Calculations on Zr3Ti3Cr6Ge5Si in P-62m with DFT-r2SCAN yield a density of 6.55 g/cm³, a ΔE vs. competing phases of 66 meV/atom, a cohesive energy per atom of 4.74 eV atom⁻¹ and a total DOS at the Fermi energy of 0.45 per eV per atom. Calculations on FrRb2NaRu2O8 in P-3m1 with DFT-HSE06 yield a calculated minimum direct band gap of 2.62 eV. Calculations on MoF3 (molybdenum trifluoride) in R-3c with r2SCAN+U+rVV10 yield a V/N of 13.5 A^3/atom. As measured, it has a volume of 14.10 Å³/atom (diffraction). With r2SCAN+rVV10, we obtain for Sn2(PO4)Cl in Ama2 a magnetization M of 0.00 μ_B/atom.